First-principles data

Ba3ZrSn2O9 [P4/mmm] by r2SCAN meta-GGA -> volume 14.4 Å³/atom
MgGa2SiO6 [P-6m2], at 1.5 GPa by DFT (PBE) -> calculated band gap 0.65 eV
In2AlSb3 [P3m1], +2% uniaxial strain along [11-20] by DFT-LDA -> volume 31.7 Å³/atom
AlSb, +2% biaxial strain in the (111) plane by r²SCAN+SOC -> hole mass (harmonic mean over directions) 0.174 m_e, energy relative to the unstrained cell 8.728 meV/atom, mean in-plane stress, positive in tension 2.317 GPa; vs measured: unstrained AlSb (F-43m): hole mass = 0.4 m_e (mean value)
Ta2NbCN2 [Amm2] by DFT-LDA -> lattice constant a 2.883 Å, lattice constant b 9.094 Å, lattice constant c 5.146 Å, density 12.18 g/cm³, mean distance to the nearest neighbour 2.078 Å
RuFe3Si4 [R3] by mBJ (remark: doubtful: the gap is so narrow that the bands may be inverted) -> hole mass (harmonic mean over directions) 2.228 m_e
tetragonal SrZrO3 [I4/mcm] by vdW-DF -> calculated smallest direct gap 3.592 eV
Zn3SO2 [Cmc2_1], +1.5% biaxial strain in the (001) plane by DFT (PBEsol) -> calculated smallest direct gap 1.100 eV
MgCdGe2O6 [R3] by HSE06@PBE -> calculated smallest direct gap 3.954 eV
HfMoN2 [P-6m2] by DFT (PBEsol) -> density of states within about 0.2 eV of the Fermi level 0.610 states/eV per atom, mean Fermi velocity 2.933 10⁵ m/s
ordered Ta0.375Nb0.625N [Pm], at 8 GPa by r2SCAN meta-GGA -> density of states within about 0.4 eV of the Fermi level 0.165 states/eV per atom
corundum-type In2O3, -2.4% biaxial strain in the (0001) plane by GLLB-SC -> calculated smallest direct gap 3.046 eV; vs measured: unstrained In2O3 (Ia-3): band gap = 2.61 eV
MoN [P63/mmc], +1.6% biaxial strain in the (0001) plane by DFT (PBEsol) -> lattice constant a 2.878 Å, lattice constant c 11.20 Å, density 9.096 g/cm³, mean distance to the nearest neighbour 2.159 Å, shortest distance from N to its first shell of neighbours 2.145 Å, longest distance from N to its first shell of neighbours 2.201 Å; vs measured: unstrained MoN (phase not stated): density = 9180 kg/m³
RbLaRu2O6 [P4/mmm] by SevenNet-l3i5 (machine-learned potential) -> shear modulus (Hill average) 63.73 GPa, Young's modulus (Hill average) 169.7 GPa, elastic constant C11 270.4 GPa, elastic constant C12 93.63 GPa, elastic constant C13 133.9 GPa, elastic constant C33 249.1 GPa
PbZrBr6, two-dimensional crystal, +1.5% biaxial strain in its plane by DFT-LDA -> energy relative to the unstrained cell 1.136 meV/atom, mean in-plane stress, positive in tension 0.234 N/m
Ge2SiN4 [Cc], -1% biaxial strain in the (001) plane by DFT (PBEsol) -> lattice constant a 6.687 Å, lattice constant b 9.392 Å, lattice constant c 5.816 Å, density 5.091 g/cm³, mean distance to the nearest neighbour 1.782 Å, shortest distance from Si to its first shell of neighbours 1.740 Å
ordered InSe0.75S0.25 [P-6m2] by optB88-vdW -> calculated band gap 0.25 eV
CuAu-ordered Ga0.5Al0.5N, -2% uniaxial strain along [001] by revPBE+D3(BJ) -> calculated band gap 3.01 eV
ordered Hg0.5Zn0.5Se [P3m1], +2.4% uniaxial strain along [1-100], other dimensions held by DFT (PBEsol) -> energy relative to the unstrained cell 3.022 meV/atom, uniaxial stress, positive in tension 1.834 GPa
Ni9Ga3C [P4/mmm] by PET-OMat-S (machine-learned potential) -> bulk modulus 182 GPa
FePO4-II, -2% biaxial strain in the (001) plane by DFT (PBE) -> volume 11.0 Å³/atom; vs measured: unstrained FePO4 (P3121): volume = 13.66 Å³/atom (293 K, diffraction)
CsRbPtCl6 [F-43m], at 8 GPa by DFT (PBE) -> volume 23.0 Å³/atom
La2NiVO6 [P4/mmm] by DFT (PBEsol) -> volume 11.3 Å³/atom
rock-salt InN by r2SCAN meta-GGA -> bulk modulus 186 GPa; vs measured: bulk modulus = 170 GPa (rocksalt)
CaMg3H8 [Immm], at 6 GPa by PBE+D3(BJ) -> mean electron mass 0.57 m_e
Zr2Nb3C2N3 [I4mm] by DFT (PBE) -> lattice constant a 3.192 Å, lattice constant c 22.77 Å, density 7.549 g/cm³, mean distance to the nearest neighbour 2.224 Å, shortest distance from C to its first shell of neighbours 2.183 Å, longest distance from C to its first shell of neighbours 2.336 Å
PbCaZr2O6 [P4/mmm] by MACE-MPA-0 (machine-learned potential) (remark: without LO-TO splitting) -> top optical phonon 784 cm-1
RhCo [R-3m] by SevenNet-l3i5 (machine-learned potential) -> volume 12.5 Å³/atom
ordered In0.5Al0.5N [Pna2_1] by HSE06@PBE -> calculated band gap 2.73 eV; vs measured: In0.5Al0.5N (alloy, wurtzite, P63mc): optical gap = 2.56 eV (film, sputtered on sapphire, degenerate n-type 10^20-10^21 cm-3, Burstein-Moss shifted)
Cu2InGaO5 [P6_3/mmc] by DFT (PBE) -> energy of formation -1.10 eV/atom
calcite-type ZnCO3, +1.5% uniaxial strain along [1-100] by DFT (PBEsol) -> calculated smallest direct gap 4.542 eV
L10 NiFe [P4/mmm], +1% biaxial strain in the (001) plane, other dimensions held by r2SCAN meta-GGA -> density of states within about 0.2 eV of the Fermi level 0.621 states/eV per atom, mean Fermi velocity 5.143 10⁵ m/s, spin polarisation near the Fermi level -57.88 %, largest spin moment on one atom 2.937 μB, energy relative to the unstrained cell 2.558 meV/atom, mean in-plane stress, positive in tension 4.215 GPa; vs measured: unstrained Fe0.5Ni0.5 (alloy, Fm-3m): ordered moment = 2.6 μB (for Fe, neutron diffraction and magnetometry)